1. CdAlPS (R3m): B1WC calculated smallest valence-to-conduction band gap at the same k-point 2.739 eV
2. Ga2Al3N5 (I4/mmm), at 8 GPa: HSE06 calculated smallest valence-to-conduction band gap at the same k-point 4.569 eV [experiment: Al0.6Ga0.4N (alloy, wurtzite, P63mc): band gap = 4.72 eV (film, 295 K, optical transmission)]
3. Zn$_2$GeO$_4$ (Pbam), on the lattice of Zn2SiO4: PBEsol calculated smallest valence-to-conduction band gap at the same k-point 1.957 eV [experiment: unstrained Zn2GeO4 (willemite, R-3): band gap = 4.6 eV]
4. ZnAl$_6$SnN$_8$ (P$\bar{4}$2m): LDA calculated smallest valence-to-conduction band gap at the same k-point 2.372 eV
5. Cu$_3$PS$_4$ (I$\bar{4}$2m): evGW0@r2SCAN calculated smallest valence-to-conduction band gap at the same k-point 1.967 eV
6. orthorhombic BaSi$_2$ (Pnma): GW (G₀W₀@r2SCAN) calculated smallest valence-to-conduction band gap at the same k-point 1.545 eV [experiment: BaSi2 (Pnma): smallest direct gap = 1.39 eV (film, 500 nm, 295 K, direct absorption edge from photocurrent spectrum)]
7. CaZnAsCl (R$\bar{3}$m): r2SCAN calculated smallest valence-to-conduction band gap at the same k-point 1.356 eV
8. Cs$_2$LaBiS$_4$ (P2/m): PBEsol+D3(BJ) calculated smallest valence-to-conduction band gap at the same k-point 2.222 eV
9. Mo4S7Se (Cm): HSE06+D3(BJ) calculated smallest valence-to-conduction band gap at the same k-point 1.944 eV, hole conductivity effective mass (directional harmonic mean) 0.634 m₀
10. GaBNAs (P-6m2), at 0.5 GPa: HSE06+D3 calculated smallest valence-to-conduction band gap at the same k-point 0.634 eV
11. Al$_3$NPAs (Imm2), -1% uniaxial strain along [010]: r2SCAN calculated smallest valence-to-conduction band gap at the same k-point 0.777 eV
12. CoAsS (Pmn2$_1$), +2.4% shear strain between [010] and [001]: HSE06 calculated smallest valence-to-conduction band gap at the same k-point 1.748 eV
13. AuSbO$_4$ (C2/c): PBEsol calculated smallest valence-to-conduction band gap at the same k-point 1.992 eV
14. BaZnOS (P3m1): r2SCAN+rVV10 calculated smallest valence-to-conduction band gap at the same k-point 2.910 eV
15. MgHg4Te5 (R3m), on the lattice of CdHg4Te5: HSE06 calculated smallest valence-to-conduction band gap at the same k-point 0.266 eV
16. GaAl$_2$As$_3$ (Imm2), at 1 GPa: SCAN calculated smallest valence-to-conduction band gap at the same k-point 1.914 eV
17. GaPO$_4$ (I$\bar{4}$), +1.5% uniaxial strain along [110], other dimensions held: PBEsol calculated smallest valence-to-conduction band gap at the same k-point 5.059 eV [experiment: unstrained GaPO4 (P3121): band gap = 7.1 eV]
18. PbBrI (R$\bar{3}$m), -2% biaxial strain in the (0001) plane: HSE12s calculated smallest valence-to-conduction band gap at the same k-point 2.821 eV
19. HgCd$_3$S$_2$Te$_2$ (P3m1), on the lattice of HgZn3S2Te2: HSE06 calculated smallest valence-to-conduction band gap at the same k-point 0.620 eV
20. Cu$_2$Sc$_2$STe$_3$ (C2): HSE06 calculated smallest valence-to-conduction band gap at the same k-point 1.088 eV, hole conductivity effective mass (directional harmonic mean) 0.261 m₀
21. NaNCO (R3m): HSE06@PBE calculated smallest valence-to-conduction band gap at the same k-point 6.132 eV
22. Mg$_3$ZnO$_4$ (Cmmm), at 6 GPa: r2SCAN calculated smallest valence-to-conduction band gap at the same k-point 4.484 eV
23. Ga2AlP2As (Imm2), +1% biaxial strain in the (010) plane: r2SCAN calculated smallest valence-to-conduction band gap at the same k-point 2.068 eV
24. MgZnSe$_2$ (P3m1), at 1.5 GPa: PBE0 calculated smallest valence-to-conduction band gap at the same k-point 3.457 eV